First-principles data

As measured, SeO2 (P42/mbc) has a volume of 14.75 Å³/atom (286 K, diffraction).
Task: estimate the r2SCAN+D3(BJ) result for orthorhombic SeO2 (Aea2) (remark: doubtful).
Answer: cell volume per atom 16 Å³/atom

Q: What does SevenNet-l3i5 (machine-learned potential) give for rhombohedral Ba2Mg3Ag (R-3m)?
A: The stiffness matrix element C44 is 11.27 GPa, the Poisson's ratio from the Hill-averaged bulk and shear moduli is 0.307, the longitudinal wave velocity of the polycrystalline aggregate is 3.055 km/s, the polycrystalline transverse sound velocity is 1.613 km/s and the Debye temperature from elastic wave velocities is 169.6 K.

Q: What does evGW0@PBEsol give for tetragonal K2Mg2PSb (P4mm)?
A: The computed band-gap energy is 2.2 eV.

Task: estimate the vdW-DF2 result for Cd2Zn5S5Te2 (R3m).
Answer: computed band-gap energy 0.0 eV